First-principles data

| Compound | Symmetry | System | Theory | Remark | Result | experimental value |
|---|---|---|---|---|---|---|
| Sr3Pb2Mn5O15 | R-3m | - | r²SCAN+U | - | energy difference ΔE = E(AFM) − E(FM) with both states in the same structure -59.9 meV per magnetic atom; Δ(E_↑↓ − E_↑↑) per 1% increase in cell volume 3.19 meV per magnetic atom; ratio of local moment magnitudes in the ferromagnetic state to those in the antiferromagnetic state 1.03; relative volume excess of the ferromagnetic state over the antiparallel spin state 0.61 %; absolute change in E_AFM − EFM at ΔV/V = +1% 3.19 meV per magnetic atom; magnitude of the critical volume strain for the energy crossover of the two magnetic orderings 18.3 % | - |
| CoNi3Al3Si | R3, rhombohedral | - | r2SCAN | - | formation energy -0.58 eV atom⁻¹ | - |
| Cu2MgSiSe4 | Pmn21, orthorhombic | - | PBE | - | volume 22.6 Å³ per atom | volume 21.98 Å³/atom (293 K, diffraction) |
| Ca2BN2(N3) | P2/m, monoclinic | - | r2SCAN | - | volume 14.7 Å³ per atom | - |
| Mn4WS8 | Cm, monoclinic | - | r2SCAN | - | volume 19.8 Å³ per atom | - |
| CuGeSeI | P3m1, trigonal | - | r2SCAN | - | high-frequency dielectric constant ε∞ (r2SCAN) 9.31 | - |
| Lu7Cr5O18 | P21/m | - | r²SCAN+U | - | calculated density 8.89 g/cc; E_compound − E_competing phases 43 meV atom⁻¹ | - |
| NbSeBr | R3m | - | r²SCAN+rVV10 | - | calculated band gap 0.58 eV | - |
| imiterite (Ag2HgS2) | P21/c | - | HSE06 with spin-orbit coupling | - | calculated band gap 1.45 eV | - |
| TiAsTe | Immm | - | r2SCAN | - | net magnetic moment μ 0.00 Bohr magnetons per atom | - |
| Li3Ti4O9 | C2/m, monoclinic | - | PBEsol | - | calculated band gap 0.00 eV | - |
| LiV2O5 | Cm, monoclinic | - | r²SCAN+U | the magnetic order is undecided | maximum local magnetic moment 0.63 μ_B; μ_0M_s 0.13 T; energy by which FM order is favored over the best competing order 0.0 meV per magnetic atom | - |
| CsB2F7 | P21/m | - | r²SCAN0 | - | calculated band gap 11.44 eV | - |
| Li4MgNiSn2 | P-4m2, tetragonal | - | r2SCAN | - | modulus of rigidity 34 GPa; Young's modulus E 83 GPa | - |
| NiCuZn2 | P4/mmm, tetragonal | - | r2SCAN | - | calculated density 8.73 g/cc; E_compound − E_competing phases 9 meV atom⁻¹; crystal binding energy relative to isolated atoms 3.05 eV atom⁻¹; D(EF) 0.40 per eV per atom | - |
| BaFeO2 | P4/mmm, tetragonal | element: Fe | PBEsol+U+V (U and V by linear response) | - | highest PBEsol+U+V on-site magnetic moment 3.35 μ_B | - |